Simulation summary

gamma-CuBr (space group F-43m), +2% biaxial strain in the (001) plane; rev-vdW-DF2 (remark: without LO-TO splitting); highest Γ-point phonon frequency: 130 1/cm; vs experimental value: unstrained CuBr (F-43m): highest zone-centre phonon 135 cm⁻¹ (77 K, inelastic neutron scattering)